According to DFT-LDA, cubic gallium trifluoride (space group #221) has a volume of 13.1 Å^3/atom. As measured, GaF3 (R-3c) has a volume of 11.77 Å³/atom (293 K, diffraction).
According to MACE-MPA-0 (machine-learned potential), L12 FeNi3 (111) (space group #221) (6.0 Å thin film) has a surface energy σ of 2.15 J/m².
At the DFT (PBE) level, RuTe2 (space group Pa-3) shows a volume of 22.5 Å^3/atom. As measured, it has a volume of 21.75 Å³/atom (diffraction).
According to MEAM (force field), the (111) surface of Ag (space group Fm-3m) (12.0 Å film) has a surface energy σ of 0.83 J/m². As measured, Ag (Fm-3m) has a mean surface energy of 1.14 J/m² (crystal-vapour).
According to revPBE, rhombohedral Ga4AlP5 (11-20) (space group #160) (5.7 Å thin film) has an ionization potential of 5.21 eV.
According to PBE+D3(BJ), orthorhombic Ge2N2O (010) (space group #36) (11.7 Å thin film) (remark: doubtful: it includes the strain energy of another functional's geometry) has a surface energy σ of 1.62 J/m².
At the HSE06 hybrid DFT level, W-site Ta (Ta_W) in hexagonal WMoSe4 (space group #187) (site fraction 1/4) (remark: doubtful) shows a net spin magnetization integrated over the cell of 0.500 Bohr magnetons and a maximum site-projected spin moment of 0.087 Bohr magnetons.
At the DFT-LDA level, trigonal CdSnPbCl6 (space group #149) shows a bulk modulus B of 50 GPa.
According to DFT (PBEsol), monoclinic CoPdSi2 (space group #4) has a lattice parameter a of 4.591 Å, a b-axis lattice constant of 4.612 Å, a cell parameter along the c axis of 4.604 Å, a crystal density of 7.551 g/cm³, an average distance from each atom to its closest neighbor of 2.379 Å and a cell angle beta (conventional cell) of 91.81 °.
According to DFT (PBEsol), TeO2 (space group P212121) has a calculated E_gap of 2.86 eV. As measured, TeO2 (P41212) has a band gap of 3.58 eV (powder, 295 K, diffuse reflectance).
At the HSE06 hybrid DFT level, a neutral Mg vacancy (V_Mg) (6-fold site) in monoclinic Mg2TiSiO6 (space group #8) (supercell of 30 atoms) (remark: doubtful: the moment doesn't fit the electron count, so bands are partly filled on this k-mesh) shows a calculated largest gap near EF of 2.103 eV, a calculated HOMO-LUMO gap of 0.000 eV, a net spin magnetization integrated over the cell of 1.75 Bohr magnetons and a maximum site-projected spin moment of 0.562 Bohr magnetons.
According to DFT (PBEsol), orthorhombic ZrPtSi2 (space group #31) has a lattice parameter a of 4.064 Å, a b-axis lattice constant of 5.750 Å and a cell parameter along the c axis of 5.296 Å.